Computed values

Q: What does HSE06@PBE give for Pb3SnO4 in Pm (-2% biaxial strain in the (001) plane)?
A: The calculated Eg^dir is 2.498 eV.

Q: What does TPSS give for BiSbO4 in Cmmm?
A: The calculated Eg^dir is 1.961 eV.

Task: estimate the DFT (PBE) result for LuGa2AlO6 in R3.
Answer: calculated Eg^dir 3.839 eV

Task: estimate the DFT (PBE) result for CsAgO in I4/mmm.
Answer: calculated Eg^dir 1.446 eV

Q: What does GW (G0W0@PBEsol) give for 2H-CuAlO2?
A: The calculated Eg^dir is 3.100 eV.

Task: estimate the r2SCAN+SOC result for cubic SrHfO3 in Pm-3m.
Answer: calculated Eg^dir 4.461 eV
In the lab, SrHfO3 (Pnma) shows a band gap of 6.1 eV (film, spectroscopic ellipsometry).

Q: What does r2SCANh give for AlN in P-6m2?
A: The calculated Eg^dir is 2.921 eV.
Experiment gives AlN (F-43m) a smallest direct gap of 5.93 eV (film, spectroscopic ellipsometry).

Task: estimate the DFT (PBE) result for Mg5Zn2O7 in C2/m.
Answer: calculated Eg^dir 2.760 eV

Q: What does HSE06@PBE give for InGa3Al2N6 in P-4m2?
A: The calculated Eg^dir is 2.487 eV.

Q: What does PBE0@PBE give for ZrHfO4 in P2_1/c (-2.25% axial strain along [001] at fixed cross-section)?
A: The calculated Eg^dir is 6.491 eV.

Task: estimate the GW (G0W0@PBE) result for ZnSiN2 in P3m1.
Answer: calculated Eg^dir 1.749 eV

Q: What does HSE06@PBE give for SnPbSeTe in R3m?
A: The calculated Eg^dir is 0.548 eV.

Q: What does DFT (PBE) give for GaAlN2 in P3m1 (+2% uniaxial deformation along [0001])?
A: The calculated Eg^dir is 2.713 eV.

Task: estimate the GW (G0W0@PBE) result for ScGaN2 in P3m1 (keeping the InGaN2 lattice).
Answer: calculated Eg^dir 2.752 eV

Q: What does revPBE+D3(BJ) give for MgZnO2 in P3m1?
A: The calculated Eg^dir is 1.858 eV.
Experimentally, MgZnO2 (alloy, P63mc) has a band gap of 4.5 eV (film).

Task: estimate the GW (G0W0@PBE) result for Sc2InGaO6 in P-3m1.
Answer: calculated Eg^dir 3.460 eV